At the PET-OMat-S (machine-learned potential) level, CoMnNi₅Pd (P4/mmm) shows a volume per atom of 11.8 Å³ per atom.

In experiments on O3PbS (P21/m), the volume is 14.77 Å³/atom (diffraction). According to SevenNet-l3i5 (machine-learned potential), O₃PbS (P2₁/m) has a volume per atom of 15.6 Å³ per atom.

At the MACE-MPA-0 (machine-learned potential) level, WIrO4 (P21/c) shows a volume per atom of 11.6 Å³ per atom.

At the PET-OMAD-S (machine-learned potential) level, CGe₃Sn₄ (P-43m) shows a volume per atom of 24.9 Å³ per atom.

At the DFT (PBEsol) level, ordered AlAs₀.₅P₀.₂₅Sb₀.₂₅ (Pm) shows a volume per atom of 23.8 Å³ per atom.

At the DFT-LDA level, β-AlGaO3 (C2/m) shows a volume per atom of 10.0 Å³ per atom.

According to PET-MAD-S 1.6 (machine-learned potential), Al4P3As (Cm) has a volume per atom of 21.1 Å³ per atom.

According to DFT (PBEsol), ordered Mg₀.₅Zn₀.₅O (P3m1) has a volume per atom of 11.8 Å³ per atom.

At the PET-OMat-S (machine-learned potential) level, ClH₄Rb₅ (I4/mmm) shows a volume per atom of 34.9 Å³ per atom.

At the PET-OMat-S (machine-learned potential) level, GeW (P2₁3) shows a volume per atom of 15.7 Å³ per atom.

In the lab, BN (F-43m) shows a volume of 5.91 Å³/atom (diffraction). According to DFT (PBE), BN (F-43m) has a volume per atom of 5.9 Å³ per atom.

According to DFT (PBE), Sr2HfTiO6 (I4/m) has a volume per atom of 13.1 Å³ per atom.

At the SevenNet-l3i5 (machine-learned potential) level, Mg2ZnO3 (Immm) shows a volume per atom of 9.8 Å³ per atom.

In the lab, BrLi (Fm-3m) shows a volume of 20.81 Å³/atom (diffraction). At the r2SCAN meta-GGA level, B1 BrLi shows a volume per atom of 20.6 Å³ per atom.

In experiments on CuAl (C2/m), the volume is 14.03 Å³/atom (diffraction). According to DFT (PBEsol), CuAl (R-3m) has a volume per atom of 13.3 Å³ per atom.

At the SevenNet-l3i5 (machine-learned potential) level, AuCuSn₈ (C222) shows a volume per atom of 25.5 Å³ per atom.

At the DFT (PBEsol) level, PbSnTe₂ (R-3m) shows a volume per atom of 32.3 Å³ per atom.

According to EAM (force field), ordered W₀.₆Mo₀.₄ (C2/m) has a volume per atom of 15.9 Å³ per atom.

At the DFT (PBE) level, ordered InP₀.₆As₀.₄ (Cm) shows a volume per atom of 27.7 Å³ per atom.

Experiment gives FeTe2 (Pnnm) a volume of 21.44 Å³/atom (diffraction). At the SevenNet-0 (machine-learned potential) level, marcasite FeTe₂ (Pnnm) shows a volume per atom of 21.3 Å³ per atom.

As measured, Al (Fm-3m) has a volume of 16.60 Å³/atom (diffraction). According to rSCAN, dhcp Al (P6₃/mmc) has a volume per atom of 16.1 Å³ per atom.

At the PET-OMat-S (machine-learned potential) level, Au₃Sc (P6₃/mmc) shows a volume per atom of 18.5 Å³ per atom.

According to DFT (PBEsol), ordered Ta₀.₅Nb₀.₅Al₃ (C2/m) has a volume per atom of 15.6 Å³ per atom.

According to MACE-MPA-0+D3(BJ) (machine-learned potential), Bi₅SbSeTe₈ (Cm) has a volume per atom of 32.9 Å³ per atom.